Computed values

As measured, NaYbS2 (R-3m) has a volume of 21.68 Å³/atom (293 K, diffraction). vdW-DF-cx predicts that rhombohedral NaYbS2 in No. 166 has an average volume per atom of 22 Å3/atom. In experiments on Fe2TiO4 (ulvöspinel, Fd-3m), the saturation moment per atom is 0.029 μB (in a saturating field, approximate; weak net moment of a nominal antiferromagnet). PBE predicts that inverse spinel iron orthotitanate in No. 74 has a net magnetic moment μ of 0.0 μB per atom. When Dy3Ga5O12 (Ia-3d) is measured, the volume is 11.65 Å³/atom (300 K, diffraction). PBE predicts that dysprosium gallium garnet (Dy3Ga5O12) has an average volume per atom of 12 Å3/atom. vdW-DF3-opt2 predicts that CrB-type scandium monosilicide has an average volume per atom of 18 Å3/atom. Experimentally, KCN (Pmmn) has a = 4.2 Å (neutron diffraction, on the paper's own axes). rVV10 predicts that orthorhombic potassium cyanide in No. 59 has a cell parameter a of 4.117 Å, a b of 6.021 Å and a unit-cell edge length c of 5.280 Å. When SbAs (R-3m) is measured, the volume is 25.35 Å³/atom (diffraction). HSEsol predicts that SbAs in R3m has an average volume per atom of 25 Å3/atom. As measured, CaCO3 (R-3c) has a refractive index of 1.601 (calcite, at 589 nm, single value for anisotropic crystal) and a size of the birefringence of 0.17 (calcite, visible). PBE+D3 predicts that calcite calcium carbonate in No. 167 (remark: of the electrons alone, at long wavelengths) has a refractive index of 1.66 and a birefringence δ of 0.190. As measured, NiSO4·H2O (C2/c) has a = 6.829, b = 7.605, c = 7.463 Å (monoclinic kieserite type (alpha), single crystal, 293 K, C2/c setting, single-crystal XRD, on the paper's own axes). LAK predicts that dwornikite (NiSO4·H2O) has a cell parameter a of 6.870 Å, a b of 7.607 Å, a unit-cell edge length c of 7.444 Å and a beta of 116.95 degrees. Experiment gives LiI (Fm-3m) a = 6 Å (rock salt, X-ray diffraction). HSE06 gives NaCl-type lithium iodide a cell parameter a of 6.003 Å. Experimentally, BaF2 (Fm-3m) has a formation enthalpy of -287.9 kcal/mol (298 K). PBE+D3 gives cubic barium fluoride in No. 225 a ΔHf of -4.0 eV/atom. Measurements on Cs2MgGe3Se8 (P212121) find a band gap of 2.04 eV (orthorhombic). B3LYP gives orthorhombic Cs2MgGe3Se8 in No. 19 (based on the r²SCAN-rVV10 crystal structure) (remark: it relaxed far from the starting structure) a calculated smallest valence-to-conduction band separation at the same k-point of 2.80 eV. r2SCAN0 predicts that AlVTe2O8 in P21/c has a ΔHf of -2.0 eV/atom. When HgGa2S4 (I-4) is measured, the smallest direct gap is 2.85 eV (single crystal, 300 K, approximate, onset of direct transitions, Schottky barrier photosensitivity spectrum). G0W0 from r2SCAN predicts that defect chalcopyrite mercury thiogallate (at the r²SCAN equilibrium geometry) has a calculated smallest valence-to-conduction band separation at the same k-point of 2.99 eV. BEEF-vdW, with its ensemble's spread gives HfPtSn in F-43m a ΔHf of -0.9 eV/atom. When Li2ZrO3 (C2/c) is measured, the formation enthalpy is -3.0405 eV/atom (298.15 K). SCAN gives m-lithium zirconate a ΔHf of -3.0 eV/atom. In experiments on FeCl2 (R-3m), a = 3.593, c = 17.58 Å (lawrencite, 298 K, X-ray diffraction). revPBE+D3 predicts that lawrencite (ferrous chloride) (remark: D3 may have made this false) has a cell parameter a of 3.477 Å and a unit-cell edge length c of 17.335 Å. PBEsol predicts that orthorhombic barium nickel fluoride in No. 36 (remark: of the electrons alone, at long wavelengths) has a refractive index of 1.82 and a birefringence δ of 0.281. r2SCAN0 gives trigonal Pt2Al3 in No. 164 an average volume per atom of 16 Å3/atom. r2SCAN+D4 gives orthorhombic zinc selenite in No. 61 a calculated band-gap energy of 4.7 eV. Measurements on Li (Im-3m) find a volume of 21.05 Å³/atom (20 K, diffraction). revPBE predicts that body-centered cubic lithium has an average volume per atom of 21 Å3/atom. optB88-vdW gives Sr2ZnSn2OS6 in P-421m a ΔHf of -1.3 eV/atom. In experiments on NaBF4 (Cmcm), the volume is 12.11 Å³/atom (diffraction). r2SCAN0 gives ferruccite (sodium tetrafluoroborate) in No. 63 an average volume per atom of 11 Å3/atom. Experiment gives CuMnO2 (C2/m) an ordered moment of 3.03 μB (for Mn, roughly, at 4 K, by neutron diffraction, on a powder). AM05 predicts that CuMnO2 in C2/m has a Mn spin moment of 3.05 μ_B. revTPSS gives RbInS2 in C2/c a calculated band-gap energy of 2.4 eV.